## trigonal Pt3S3Se7Zr2 (No. 156)
LDA results
remark: doubtful: it includes the strain energy of another functional's geometry
formation energy from the elements: -0.83 eV per atom

## 1T-TiTe2 (P-3m1)
LDA results
remark: doubtful: it includes the strain energy of another functional's geometry
formation energy from the elements: -0.75 eV per atom
experiment: formation enthalpy -50.9 kcal/mol

## triclinic Ge3Li4O10Si (No. 1)
WC results
remark: doubtful: it includes the strain energy of another functional's geometry
formation energy from the elements: -1.97 eV per atom

## LaTaO4 (C2/c)
r²SCAN results
formation energy from the elements: -3.52 eV per atom

## monoclinic AsIn2SbSeTe5 (No. 6)
LDA results
remark: doubtful: it includes the strain energy of another functional's geometry
formation energy from the elements: -0.20 eV per atom

## monoclinic Al2As3Ga2N (No. 8)
LDA results
remark: doubtful: it includes the strain energy of another functional's geometry
formation energy from the elements: -0.45 eV per atom

## trigonal GaIn2Sb3 (No. 156)
PBE results
remark: doubtful: it includes the strain energy of another functional's geometry
formation energy from the elements: -0.11 eV per atom

## monoclinic GeSi2Sn5 (No. 8)
PBE results
formation energy from the elements: 0.11 eV per atom

## monoclinic GeSe4Sn (No. 10)
rev-vdW-DF2 results
remark: doubtful: it includes the strain energy of another functional's geometry
formation energy from the elements: -0.21 eV per atom

## orthorhombic Bi2Li4NbO12Sb (No. 44)
LDA results
remark: doubtful: it includes the strain energy of another functional's geometry
formation energy from the elements: -1.69 eV per atom

## Mn2ZnAl (P4/mmm)
PET-OMat-S (machine-learned potential) results
formation energy from the elements: -0.14 eV per atom

## tetragonal AsBa2P2Pd4Sb (No. 107)
PBE results
formation energy from the elements: -0.75 eV per atom

## monoclinic AlAs2Br2Nb (No. 6), sheet, 1-layer
PBE+D3(BJ) results
formation energy from the elements: -0.35 eV per atom

## orthorhombic InN5Sc2Y2 (No. 71)
PBEsol results
formation energy from the elements: -1.51 eV per atom

## monoclinic CoGeNiSi (No. 4)
r2SCAN+rVV10 results
remark: doubtful: it includes the strain energy of another functional's geometry
formation energy from the elements: -0.26 eV per atom

## L12 lanthanum tristannide (No. 221)
MACE-MPA-0 (machine-learned potential) results
formation energy from the elements: -0.59 eV per atom
experiment: formation enthalpy -243 kJ/mol (give or take 0.021, by direct calorimetry)

## trigonal Ag3Ca2Li (No. 164)
PBE results
formation energy from the elements: -0.25 eV per atom

## orthorhombic PdPtSi2 (No. 26)
vdW-DF-cx results
remark: doubtful: it includes the strain energy of another functional's geometry
formation energy from the elements: -0.58 eV per atom

## triclinic Ge2O8SiSn (No. 2)
MACE-MPA-0 (machine-learned potential) results
formation energy from the elements: -1.98 eV per atom

## rhombohedral GaO3Sc (No. 161)
PBEsol results
formation energy from the elements: -2.74 eV per atom

## Hf2Ti2VN5 (I4mm)
PBEsol results
formation energy from the elements: -1.77 eV per atom

## rhombohedral Ge2N4Sn (No. 160)
PET-OMat-S (machine-learned potential) results
formation energy from the elements: 0.11 eV per atom

## orthorhombic GaInSb2 (No. 31)
PBEsol results
formation energy from the elements: -0.07 eV per atom

## Na4Se5S (Cm)
r2SCAN+rVV10 results
formation energy from the elements: -0.79 eV per atom